Q: What does DFT-PBEsol give for TaVGa [Imma] (-0.5% (100) biaxial strain)?
A: The volume is 15 Å³ per atom.

Task: estimate the DFT-HSE06 result for CaPtPb2O6 [Cmmm] (at a pressure of 2.5 GPa).
Answer: volume 14 Å³ per atom

Task: estimate the DFT-HSE06 result for ZrV2CuN [P4/mmm].
Answer: volume 13 Å³ per atom

Task: estimate the rev-vdW-DF2 result for MgCdS2 [P4/mmm].
Answer: volume 19 Å³ per atom

Task: estimate the r²SCAN+D3(BJ)-ATM result for Ba3Lu2O6 [I4/mmm].
Answer: volume 18 Å³ per atom

Task: estimate the PET-OMAD-S+D3(BJ) (machine-learned potential) result for cadmium telluride [R3m].
Answer: volume 33 Å³ per atom
Experiment gives CdTe (F-43m) a volume of 34.01 Å³/atom (diffraction).

Q: What does DFT-r2SCAN give for Nb8Ir [I4/mmm]?
A: The volume is 17 Å³ per atom.

Q: What does SCAN+rVV10 give for LaIr2B2N [I4/mmm]?
A: The volume is 12 Å³ per atom.

Task: estimate the DFT-PBEsol result for NbCoPtSi2 [I-4m2].
Answer: volume 14 Å³ per atom

Q: What does DFT-r2SCAN give for Ti3Mo2Zn [P4/mmm]?
A: The volume is 16 Å³ per atom.

Q: What does DFT (LDA) give for MgGeSe2 [P-3m1]?
A: The volume is 21 Å³ per atom.

Q: What does HSEsol give for BiSc3In2N6 [P3m1]?
A: The volume is 12 Å³ per atom.